{"formula": "2H-niobium diselenide", "xc": "optB88-vdW", "theoretical band gap [eV]": 0.00, "experiment": "band gap = 0 eV (a metal, no gap)"}
{"formula": "Ba4Zr4Al14Te", "sg": "P2/m", "xc": "PBEsol", "bulk modulus K [GPa]": 34}
{"formula": "CsSe4S5", "sg": "P-1, No. 2", "xc": "r2SCAN+rVV10", "heat of formation [eV per atom]": -0.20}
{"formula": "(110)-oriented Gd7AlV8O32 surface", "sg": "Fmm2, No. 42", "xc": "r2SCAN", "surface energy [J m-2]": 1.33}